| crystal | symmetry | functional | result | observed |
|---|---|---|---|---|
| LiSb3O8 | No. 14 | r2SCAN meta-GGA | lattice constant a 5.624 Å; lattice constant b 4.720 Å; lattice constant c 10.30 Å | a = 5.602 Å (powder, X-ray diffraction, on the paper's own axes) |
| GaSiTe4 | No. 82 | r2SCAN meta-GGA | lattice constant a 6.029 Å; lattice constant c 10.74 Å | - |